{"formula": "cubic perovskite lanthanum ferrite", "xc": "SevenNet-l3i5 (machine-learned potential)", "volume [Å³ per atom]": 12.4, "expt.": "LaFeO3 (Pnma): volume = 12.14 Å³/atom (275 K, diffraction)"}
{"formula": "Ge2C3", "sg": "C2/m", "xc": "HSE06 hybrid DFT", "mean distance from the Ge site to its first shell of neighbours [Å]": 1.971}